2H-Ge (101̄0), 10.4 Å film, hydrogen-capped
functional: DFT (PBEsol)
surface energy referenced to the bulk and molecular H₂: 0.331 J/m²

Al₃InGa₂Te₄S₄ [Pm]
functional: DFT (PBE)
formation enthalpy: -0.45 eV per atom

vacancy-ordered double perovskite Cs₂TeBr₆ [Fm3̄m]
functional: DFT (PBEsol)
formation enthalpy: -1.38 eV per atom

Na2CaOF2 [P4/mmm], neutral Ca vacancy, 24-atom cell, from the pure elements
functional: MACE-MPA-0 (machine-learned potential)
formation energy E_f: 8.32 eV

Ta, (110) thin film, about 9 Å thick, with Ti for the outermost Ta
functional: MS2
magnetic moment: 0.81 μB per atom

calcite-type gallium borate, zinc-for-boron substitution, 1 out of 8
functional: r2SCAN meta-GGA
computed width of the largest electronic gap close to EF: 4.060 eV
computed ε(lowest unoccupied) − ε(highest occupied): 0.000 eV

Ga₅AlN₆ [P31m], neutral Al self-interstitial (Alᵢ), 36-atom cell, from the pure elements
functional: PBE+D3(BJ)
remark: doubtful: it includes the strain energy of another functional's geometry
formation energy E_f: 6.79 eV

ordered Zr₀.₅Ti₀.₅O₂ [P2/c]
functional: DFT (PBEsol)
shortest nearest-neighbor distance: 1.918 Å

HfZrSeO₅, 2D sheet
functional: DFT (PBE)
remark: doubtful
EA: 4.20 eV

MnB₂ [P6/mmm]
functional: r2SCAN meta-GGA
DOS near EF (about ±0.4 eV): 0.137 states/eV per atom
largest atomic spin magnetic moment: 2.796 μB
observed: ordered moment 2.6 μB (powder, for Mn, neutron diffraction)

MgZnO2 [Cmmm], neutral Zn vacancy, 32-atom cell
functional: DFT (PBE)
total magnetic moment per cell: 2 μB
largest atomic spin magnetic moment: 0.315 μB

TiVCo₂Si₂ [Pmn2₁], neutral antisite Si on the Co sublattice (Si_Co) (site 2 of 2), 24-atom cell, from the pure elements
functional: DFT (PBE)
formation energy E_f: 0.76 eV

hexagonal La₂O₃ (0001) [P3̄m1], 6.2 Å film
functional: HSE06 hybrid DFT
computed Eg^dir: 5.178 eV
observed: La2O3 (C-form, Ia-3): optical gap 5.6 eV (film, onset of strong absorption, UV absorption edge)

Janus SnSSe [P3m1], sheet, 3 layers
functional: DFT-LDA
remark: doubtful
ionisation energy: 6.41 eV

SnSi₅ [P3m1], P substitutional on Si (PSi) (site 2 of 5), 1 in 20
functional: DFT (PBE)
a-axis lattice constant: 4.009 Å
c lattice constant: 9.761 Å
doped-site bond distance d_avg, averaged over the 4 nearest neighbours: 2.476 Å
relative change in volume per atom: -0.515 %

ordered GaP₀.₄As₀.₆ (010) [Cm], 3.9 Å film
functional: PBEsol+D3
ionisation energy: 5.38 eV

Zr₃Al (0001) [P6₃/mmc], 5.0 Å film
functional: DFT (PBEsol)
DOS near EF (about ±0.2 eV): 1.938 states/eV per atom

MgZn2O3 [P3m1], Al substituting for Zn (site 3 of 4), 1 in 12
functional: DFT-LDA
remark: doubtful: it includes the strain energy of another functional's geometry
substitutional energy: -2.44 eV

Ti₂N₂O (010) [Cc], 10.2 Å film
functional: DFT (PBEsol)
computed VBM–CBM gap: 1.65 eV

InGa2Al2Sb5 [Imm2]
functional: DFT (PBE)
Hill-averaged shear modulus GH: 26.89 GPa
Young's modulus E in the Hill approximation: 67.52 GPa

ordered Mg₀.₈Cd₀.₂O [Immm]
functional: MACE-MPA-0 (machine-learned potential)
atomic volume: 10.5 Å³ per atom

Mg₂Y Laves phase
functional: r2SCAN meta-GGA
a-axis lattice constant: 6.043 Å
c lattice constant: 9.855 Å
observed: a = 6.037 Å (MgZn2 type)

SbNbTe₄ [P2/m]
functional: DFT (PBEsol)
DOS near EF (about ±0.4 eV): 0.496 states/eV per atom

Ta₂W₂CN₃ (112̄0) [P3m1], 4.4 Å film
functional: DFT (PBEsol)
WF: 4.32 eV